Simulation summary

formula & symmetry & case & method & remark & result & measured \\
\hline
Ag4PtSe3 & P-1 & - & r²SCAN+rVV10 & - & density 9.05 g/cm³; energy above competing phases 66 meV/atom; cohesive energy 3.51 eV/atom; states at Fermi level 0.06 per eV per atom & - \\
PdSi6 & P21/m & - & r²SCAN & - & net moment 0.0 μB per atom & - \\
Ba$_{2}$MgIrO$_{6}$ & R-3m & - & HSE06 & - & computed band gap 1.9 eV & - \\
Ti$_{4}$Cu$_{8}$Al$_{3}$Sb & Pm-3m & - & r²SCAN & - & bulk modulus 144 GPa & - \\
NaHgAs & P6$_{3}$mc & - & G₀W₀@HSE06 with spin-orbit coupling & - & inversion energy by G0W0 (negative if inverted) -0.18 eV; margin of the class by G0W0 0.18 eV; lasting inversion energy by G0W0 0.00 eV & - \\
As$_{2}$TeS$_{2}$ & Cmc2$_{1}$ & start: r²SCAN & G₀W₀@r²SCAN & - & least direct gap by G0W0 from r2SCAN 1.85 eV; excess of the least direct gap over the band gap by G0W0 from r2SCAN 0.08 eV & - \\
Si$_{5}$C$_{2}$O$_{14}$ & P-4n2 & - & PBE0 & - & net moment 0.0 μB per atom & - \\
Rh$_{3}$PtAl$_{4}$ & P4/mmm & - & r²SCAN & - & bulk modulus 212 GPa & - \\
CrB$_{2}$ & P6$_{3}$/mmc & - & r²SCAN & - & shear modulus 251 GPa; Young's modulus 583 GPa & CrB2 (P6/mmm): shear modulus = 175 GPa (single crystal, 300 K, rectangular parallelepiped resonance), Young's modulus = 540 GPa \\
GeS$_{4}$ & P-4 & - & r²SCAN+rVV10 & - & density 2.91 g/cm³; energy above competing phases 125 meV/atom; cohesive energy 3.39 eV/atom & - \\
BaSrAu2As2 & Pnnm & start: HSE06 & G₀W₀@HSE06 with spin-orbit coupling & - & margin of the class by G0W0 0.69 eV; inversion energy by G0W0 (negative if inverted) -0.83 eV; lasting inversion energy by G0W0 -0.69 eV & - \\
Sr$_{3}$NiO$_{4}$ & R-3c & - & r²SCAN+U & - & density 5.16 g/cm³; energy above competing phases 115 meV/atom & - \\
β-Ca$_{2}$SiO$_{4}$ & P2$_{1}$/c & - & HSE06 & - & computed least direct gap 6.65 eV & - \\
BaBiSbSe$_{2}$ & P2$_{1}$/m & - & r²SCAN & - & energy of formation -1.1 eV per atom & - \\
YBi$_{2}$SbTe$_{6}$ & P2$_{1}$/m & - & r²SCAN+rVV10 & - & volume 35 Å³ per atom & - \\
Ca3ZrO5 & P21/c & - & r²SCAN & - & density 3.99 g/cm³; energy above competing phases 33 meV/atom; cohesive energy 6.30 eV/atom & - \\
CsBI$_{4}$ & Pnma & - & diffusion Monte Carlo on cohesion (with LDA's fixed nodes) & - & cohesive energy by diffusion Monte Carlo 2.76 eV per atom & - \\
LaNdMn$_{2}$As$_{2}$Te$_{2}$ & Pmm2 & transition: Curie & HSE06 fit to orders, Monte Carlo & - & Curie temperature by the fit to orders in HSE06 269 K & - \\
LaTh$_{2}$Mn$_{3}$C$_{6}$ & Amm2 & (102) face & r²SCAN & - & surface energy 1.6 J/m² & - \\
LaInGa$_{2}$O$_{6}$ & Pmc2$_{1}$ & - & r²SCAN & - & energy of formation -2.4 eV per atom & - \\
LaIrCl & R-3m & - & r²SCAN+rVV10 & - & density 7.81 g/cm³; energy above competing phases 44 meV/atom; cohesive energy 6.06 eV/atom & - \\
PbMoO4 & P2/c & - & r²SCAN & - & volume 15 Å³ per atom & PbMoO4 (I41/a): volume = 14.88 Å³/atom (diffraction) \\
CoIr & I4$_{1}$/amd & - & r²SCAN & - & shear modulus 128 GPa; Young's modulus 332 GPa & - \\
MgZr$_{2}$O$_{5}$ & Cmcm & - & r²SCAN & - & net moment 0.0 μB per atom & - \\
CuZrNS & Pmn2$_{1}$ & - & r²SCAN & - & net moment 0.0 μB per atom & - \\
Sr$_{2}$MgIn$_{2}$N$_{4}$ & C2/m & - & r²SCAN & - & density 5.41 g/cm³; energy above competing phases 219 meV/atom; cohesive energy 3.66 eV/atom & - \\
LaSc3Si3 & P21/c & - & r²SCAN & the magnetic order is undecided & net moment 0.1 μB per atom & - \\
GeV$_{3}$OS$_{4}$ & P-1 & - & r²SCAN+rVV10 & - & density 3.82 g/cm³; energy above competing phases 134 meV/atom; cohesive energy 5.01 eV/atom & - \\
FePS$_{3}$ & C2/m & - & derived from the RPA on the spins' coupling (on r²SCAN+U's orbitals) & - & lead of the best antiparallel order over parallel spins by the RPA 14 meV per magnetic atom & - \\
Y$_{3}$NiO$_{6}$ & P-1 & - & r²SCAN+U & - & density 5.43 g/cm³; energy above competing phases 74 meV/atom & - \\
S & Pnnm & (101) surface & r²SCAN+rVV10 & - & surface energy 0.1 J/m² & - \\
Cu$_{3}$HfO$_{5}$ & P-1 & - & r²SCAN+U & - & net moment 0.0 μB per atom & - \\